Task: estimate the revPBE+D3(BJ) result for tetragonal SiS2 (+1.6% biaxial strain in the (001) plane, other dimensions held) (remark: doubtful: it relaxed to a cell whose proportions differ from the given one's by over 8%).
Answer: lowest Γ-point phonon frequency excluding acoustic modes (imaginary reported as negative) 137.3 cm^-1

Q: What does LDA give for Co2HfSi2 [I4/mmm] (+2.4% uniaxial strain along [001])?
A: The lowest Γ-point phonon frequency excluding acoustic modes (imaginary reported as negative) is 143.8 cm^-1.

Task: estimate the GFN1-xTB (tight binding) result for SnSi3 [Fmm2] (+3% uniaxial strain along [001], other dimensions held).
Answer: lowest Γ-point phonon frequency excluding acoustic modes (imaginary reported as negative) 84.76 cm^-1

Task: estimate the PBEsol result for LaB6 [Pm-3m] (at 2 GPa).
Answer: lowest Γ-point phonon frequency excluding acoustic modes (imaginary reported as negative) 190.2 cm^-1

Task: estimate the LDA result for Cd2AsI [R-3m].
Answer: lowest Γ-point phonon frequency excluding acoustic modes (imaginary reported as negative) 35.23 cm^-1

Task: estimate the MACE-MPA-0 (machine-learned potential) result for ZnSiBi2 [P4/mmm].
Answer: lowest Γ-point phonon frequency excluding acoustic modes (imaginary reported as negative) 27.84 cm^-1

Task: estimate the PET-OMAD-S (machine-learned potential) result for VZr2TaSi4 [Pmmm].
Answer: lowest Γ-point phonon frequency excluding acoustic modes (imaginary reported as negative) -88.99 cm^-1

Q: What does vdW-DF-cx give for HfTaC2 [R-3m]?
A: The lowest Γ-point phonon frequency excluding acoustic modes (imaginary reported as negative) is 127.0 cm^-1.

Q: What does MACE-MPA-0 (machine-learned potential) give for Y2MnCoPb2 [P-4m2]?
A: The lowest Γ-point phonon frequency excluding acoustic modes (imaginary reported as negative) is 28.97 cm^-1.

Q: What does PBE give for CdZn3S3Se [Cm] (-0.8% biaxial strain in the (001) plane)?
A: The lowest Γ-point phonon frequency excluding acoustic modes (imaginary reported as negative) is 50.99 cm^-1, the average electronic part of the relative permittivity is 6.248 and the long-wavelength index of refraction (isotropic average) is 2.500.

Task: estimate the rigid-ion Morse (force field) result for Zn2ZrGeO6 [R3].
Answer: lowest Γ-point phonon frequency excluding acoustic modes (imaginary reported as negative) 131.1 cm^-1

Task: estimate the r2SCAN result for HfZr [P-6m2] (-3% biaxial strain in the (0001) plane).
Answer: lowest Γ-point phonon frequency excluding acoustic modes (imaginary reported as negative) 85.91 cm^-1

Q: What does MACE-MPA-0 (machine-learned potential) give for B4P2AsSb [Pmm2] (-1% uniaxial strain along [001])?
A: The lowest Γ-point phonon frequency excluding acoustic modes (imaginary reported as negative) is 107.4 cm^-1.

Task: estimate the PET-MAD-S 1.6 (machine-learned potential) result for In3AsSb2 [I-4m2].
Answer: lowest Γ-point phonon frequency excluding acoustic modes (imaginary reported as negative) 45.09 cm^-1

Q: What does MACE-MPA-0 (machine-learned potential) give for Li2TaVO6 [R3]?
A: The lowest Γ-point phonon frequency excluding acoustic modes (imaginary reported as negative) is 135.1 cm^-1.

Task: estimate the PBE result for wurtzite BN.
Answer: lowest Γ-point phonon frequency excluding acoustic modes (imaginary reported as negative) 471.7 cm^-1, average electronic part of the relative permittivity 4.623, long-wavelength index of refraction (isotropic average) 2.150 and birefringence n∥ − n⊥ relative to the optic axis 0.037
In the lab, BN (cubic (zincblende), F-43m) shows a refractive index of 2.117 (at 589 nm, 300 K). In the lab, BN (hexagonal layered (hBN), P63/mmc) shows a size of the birefringence of 0.9 (single crystal, at 250 nm, optically negative, imaging spectroscopic ellipsometry). In the lab, BN (zincblende, F-43m) shows an electronic permittivity of 4.46 (300 K).

Task: estimate the PET-OMat-S (machine-learned potential) result for Pb2SiGe3 [Cm].
Answer: lowest Γ-point phonon frequency excluding acoustic modes (imaginary reported as negative) 34.29 cm^-1

Q: What does PBEsol give for ZrPtSi [F-43m] (on the lattice of TiPtSi)?
A: The lowest Γ-point phonon frequency excluding acoustic modes (imaginary reported as negative) is 264.9 cm^-1.

Task: estimate the revPBE result for RuIr [P4/mmm] (+2.25% shear strain between [001] and [110]).
Answer: lowest Γ-point phonon frequency excluding acoustic modes (imaginary reported as negative) 124.8 cm^-1

Q: What does PBEsol give for Cr2Tl [I4/mmm] (+1.5% uniaxial strain along [001], other dimensions held)?
A: The lowest Γ-point phonon frequency excluding acoustic modes (imaginary reported as negative) is 118.2 cm^-1.

Task: estimate the PBE result for RuNiSi2 [P4/mmm] (at 6 GPa).
Answer: lowest Γ-point phonon frequency excluding acoustic modes (imaginary reported as negative) 136.6 cm^-1

Task: estimate the PBEsol result for Zn5S3Se2 [R3m] (at 3 GPa).
Answer: lowest Γ-point phonon frequency excluding acoustic modes (imaginary reported as negative) 38.50 cm^-1 and average electronic part of the relative permittivity 6.538

Task: estimate the PBE result for RuWC2 [P3m1].
Answer: lowest Γ-point phonon frequency excluding acoustic modes (imaginary reported as negative) 66.66 cm^-1

Q: What does CHGNet 0.3.0 (machine-learned potential) give for Bi2MnFeO6 [P4/mmm]?
A: The lowest Γ-point phonon frequency excluding acoustic modes (imaginary reported as negative) is -241.6 cm^-1.

Task: estimate the PET-OMAD-S (machine-learned potential) result for VNbCN [P3m1].
Answer: lowest Γ-point phonon frequency excluding acoustic modes (imaginary reported as negative) 228.2 cm^-1

Q: What does PBE give for Ta2S5 [C2/m]?
A: The lowest Γ-point phonon frequency excluding acoustic modes (imaginary reported as negative) is -79.48 cm^-1.

Q: What does GFN1-xTB (tight binding) give for GaAl6P7 [R3m]?
A: The lowest Γ-point phonon frequency excluding acoustic modes (imaginary reported as negative) is 47.15 cm^-1.

Task: estimate the spline MEAM (force field) result for R8 Si (remark: doubtful: this method may have relaxed the cell to another structure than the given one).
Answer: lowest Γ-point phonon frequency excluding acoustic modes (imaginary reported as negative) 238.4 cm^-1

Task: estimate the revPBE result for LiIn [P4/mmm].
Answer: lowest Γ-point phonon frequency excluding acoustic modes (imaginary reported as negative) 296.7 cm^-1

Q: What does PET-OMat-S (machine-learned potential) give for InGa3Sb4 [P3m1]?
A: The lowest Γ-point phonon frequency excluding acoustic modes (imaginary reported as negative) is 28.96 cm^-1.

Task: estimate the SevenNet-0 (machine-learned potential) result for Sc2InAlO6 [R3].
Answer: lowest Γ-point phonon frequency excluding acoustic modes (imaginary reported as negative) 158.4 cm^-1

Q: What does MACE-MPA-0 (machine-learned potential) give for TiGe [P63mc] (on the lattice of SnGe)?
A: The lowest Γ-point phonon frequency excluding acoustic modes (imaginary reported as negative) is 50.69 cm^-1.